CrIr3 [Pm-3m] by DFT-PBE => formation enthalpy -0.22 eV per atom
NaFeO2 [I-42d] by PBE+U => formation enthalpy -1.78 eV per atom [observed: Na2Fe2O4 (phase not stated): formation enthalpy -1330.5 kJ/mol (298 K)]
LiFeO5As [P-1, triclinic] by r2SCAN+U => formation enthalpy -1.58 eV per atom
TiLiCl3 [F222, orthorhombic] by r2SCAN+U+rVV10 => formation enthalpy -1.93 eV per atom
Rb3Mn2F9 [Cm] by r2SCAN+U+rVV10 => formation enthalpy -2.94 eV per atom
Cd4I5Cl [P3m1] by r2SCAN+rVV10 => formation enthalpy -0.71 eV per atom
Fe5O8 [C2/m, monoclinic] by DFT-r2SCAN => formation enthalpy -1.58 eV per atom
Pd2Ba2Ge [Fdd2, orthorhombic] by DFT-r2SCAN => formation enthalpy -0.71 eV per atom
cubic potassium hexafluoroaluminate by DFT-HSE06 => formation enthalpy -3.28 eV per atom [observed: K3AlF6 (I41/a): formation enthalpy -3330 kJ/mol, or -3.45 eV/atom (298 K, thermochemical tables)]
OsCs2I6 [I4/mmm, tetragonal] by DFT-r2SCAN => formation enthalpy -0.81 eV per atom
CsCd2Se3 [P21] by r2SCAN+rVV10 => formation enthalpy -0.86 eV per atom
Re2LaSi2 [Imma, orthorhombic] by DFT-r2SCAN => formation enthalpy -0.58 eV per atom